Ni2Si in Pnma (+3% uniaxial strain along [100], other dimensions held) was studied in r2SCAN, where its mean density of states in a window of roughly ±0.4 eV centred on E_F equals 0.390 states/eV per atom. Ti2RuNiSi2 in #11 was studied in WC, where its mean density of states in a window of roughly ±0.4 eV centred on E_F equals 0.708 states/eV per atom. W2Zr2Se7Te in P3m1 was studied in PBE, where its mean density of states in a window of roughly ±0.4 eV centred on E_F equals 0.306 states/eV per atom. Within PBEsol, Mn2Pt2GaBi in #160 (alternating spin-up and spin-down (10-10) planes) is found to have a mean density of states in a window of roughly ±0.4 eV centred on E_F of 0.548 states/eV per atom, a maximum site-projected spin moment of 4.112 Bohr magnetons and a total energy relative to the ferromagnetically initialized calculation of 25.49 meV per Mn atom. Within PBEsol, CuMnSb in #119 (uniaxial strain ∥ [100]: -3%) is found to have a mean density of states in a window of roughly ±0.4 eV centred on E_F of 0.416 states/eV per atom, a maximum site-projected spin moment of 3.815 Bohr magnetons, an energy relative to the unstrained structure of 5.257 meV atom⁻¹ and an axial stress under uniaxial loading (tensile positive) of -2.851 GPa. Experiment gives unstrained CuMnSb (F-43m) an ordered moment of 3.8 μB (single crystal, for Mn, single-crystal neutron diffraction at low temperature). Within r²SCAN+D3(BJ)-ATM, δ-molybdenum mononitride in #186 (uniaxial strain ∥ [0001]: -2%) (remark: doubtful: the average over energy may be far from the value at the Fermi level itself, and can even change the other way) is found to have a mean density of states in a window of roughly ±0.4 eV centred on E_F of 0.351 states/eV per atom. Si2CGe in #156 (+0.5% equibiaxial strain in (0001)) was studied in LDA, where its mean density of states in a window of roughly ±0.4 eV centred on E_F equals 0.225 states/eV per atom. Within BLYP, Co3PtSi8 in #65 is found to have a mean density of states in a window of roughly ±0.4 eV centred on E_F of 0.286 states/eV per atom.